First-principles data

compound; symmetry; case; functional; remark; result; measured
MgTaAu6; P4/mmm, no. 123; biaxially strained by +2.4% in the (100) plane; r2SCAN; -; "length of lattice vector c 8.586 Å; crystal density 16.26 g/cc; mean distance to the closest neighbouring atom 2.874 Å; shortest Au–neighbor distance in the first coordination shell 2.874 Å; longest Au–neighbour distance in the first coordination sphere 3.038 Å; ε_⊥ (normal to the (100) plane) -3.837 %"; -
UCu2P2; P-3m1; +1.5% biaxial strain in the (10-10) plane; PBEsol; -; "length of lattice vector c 6.406 Å; crystal density 8.624 g/cc; mean distance to the closest neighbouring atom 2.409 Å; shortest Cu–neighbor distance in the first coordination shell 2.321 Å; longest Cu–neighbour distance in the first coordination sphere 2.387 Å; ε_⊥ (normal to the (10-10) plane) -1.192 %"; -
Ga2Se3; P61, no. 169; biaxially strained by -0.5% in the (10-10) plane; HSE06; -; "length of lattice vector c 18.99 Å; crystal density 4.933 g/cc; mean distance to the closest neighbouring atom 2.380 Å; shortest Se–neighbor distance in the first coordination shell 2.335 Å; longest Se–neighbour distance in the first coordination sphere 2.474 Å; ε_⊥ (normal to the (10-10) plane) 0.281 %"; -
Mg4Zn3O7; R3m; -1.5% biaxial strain in the (11-20) plane; r2SCAN; -; "length of lattice vector c 50.49 Å; crystal density 5.183 g/cc; mean distance to the closest neighbouring atom 2.077 Å; shortest O–neighbor distance in the first coordination shell 2.064 Å; longest O–neighbour distance in the first coordination sphere 2.136 Å; ε_⊥ (normal to the (11-20) plane) 0.960 %"; -
Pb3P2Se6; P-3, no. 147; ε_[1-100] = -1%, uniaxial; HSE06; -; "length of lattice vector c 6.776 Å; crystal density 6.069 g/cc; mean distance to the closest neighbouring atom 2.485 Å; shortest P–neighbor distance in the first coordination shell 2.263 Å; longest P–neighbour distance in the first coordination sphere 2.265 Å; ⟨ε_⊥⟩ 0.384 %"; -
CH4N2Se; Pmc21; -; HSE06+D3; doubtful: two programs disagree under rVV10; length of lattice vector c 7.727 Å; -
Nb5Si3; I4/mcm, no. 140; ε_[100] = +3%, uniaxial; r2SCAN; -; "length of lattice vector c 11.79 Å; crystal density 6.957 g/cc; mean distance to the closest neighbouring atom 2.575 Å; shortest Si–neighbor distance in the first coordination shell 2.425 Å; longest Si–neighbour distance in the first coordination sphere 2.946 Å; ⟨ε_⊥⟩ -0.647 %"; "unstrained Nb5Si3 (α, tetragonal, I4/mcm): density = 7.09 g/cm³ (X-ray); unstrained Nb5Si3 (β, W5Si3 type, I4/mcm): a = 10.026, c = 5.072 Å"
stannite Cu2CdSnSe4; -; ε_[100] = -3%, uniaxial; r2SCAN; -; "length of lattice vector c 11.61 Å; crystal density 5.724 g/cc; mean distance to the closest neighbouring atom 2.467 Å; shortest Cu–neighbor distance in the first coordination shell 2.416 Å; longest Cu–neighbour distance in the first coordination sphere 2.419 Å; ⟨ε_⊥⟩ 1.238 %"; "unstrained Cu2CdSnSe4 (I-42m): a = 5.834, c = 11.404 Å (experimental column); unstrained Cu2CdSnSe4 (tetragonal, I-42m): density = 5.75 g/cm³"